DFT results

Within r²SCAN, tetragonal lead-tin yellow type I (space group No. 139) (under 12 GPa pressure) is found to have a calculated E_gap of 2.41 eV.
Within GW (G₀W₀@r2SCAN), cubic Cs2LiInCl6 (space group No. 225) (with the lattice vectors of Cs2LiFeCl6) is found to have a calculated E_gap of 5.68 eV.
Within GGA-PBEsol, monoclinic Cd3ZnHg2O6 (space group No. 12) (C2/m-ordered, unlike-pair fraction 33%) is found to have a configurational energy relative to the ordered C2/m structure containing 67% unlike pairs of -17.54 meV per atom.
monoclinic HfMoSn2Se8 (space group No. 12) was studied in HSE, where its highest spin magnetic moment among all atomic sites equals 1.660 μ_B.
Within HSE, tetragonal FePd2Zn (space group No. 139) (AFM ↑↓↑↓) is found to have a total magnetic moment per atom of 0.00 μB/atom.
NbFe2Si (space group Fm-3m) was studied in vdW-DF2, where its D(E) averaged from about 0.2 eV below to about 0.2 eV above E_F equals 0.781 states/eV per atom, its avg. Fermi velocity v_F equals 1.506 10⁵ m/s, its spin polarization near the Fermi level equals 96.18 % and its highest spin magnetic moment among all atomic sites equals 0.607 μ_B.
Within r²SCAN, Mg2Sn2P3Sb (space group C2) is found to have a formation energy of -0.34 eV/atom.
Hf3ZrO8 (space group I-42m) (+1% biaxial strain in the (001) plane) was studied in GGA-PBEsol, where its calculated E_gap equals 4.21 eV.
monoclinic In3Al2P5 (space group No. 12) was studied in r²SCAN, where its cell parameter a equals 12.54 Å, its length of lattice vector b equals 3.743 Å, its lattice parameter c equals 9.280 Å, its theoretical density equals 4.869 g/cm³, its mean nearest-neighbor separation equals 2.591 Å and its β (conventional cell) equals 120.0 °.
Within r²SCAN, rhombohedral V2WRe2 (space group No. 166) is found to have a D(E) averaged from about 0.2 eV below to about 0.2 eV above E_F of 0.489 states/eV per atom.
Experimentally, PuPt3 (Pm-3m) has a volume of 17.32 Å³/atom (diffraction). Within GGA-PBEsol, tetragonal PuPt3 (space group No. 123) (remark: not the ground state) is found to have a volume of 17.2 Å³/atom.
orthorhombic Lu3Si5N9O (space group No. 57) was studied in GGA-PBEsol, where its bulk elastic modulus equals 181 GPa.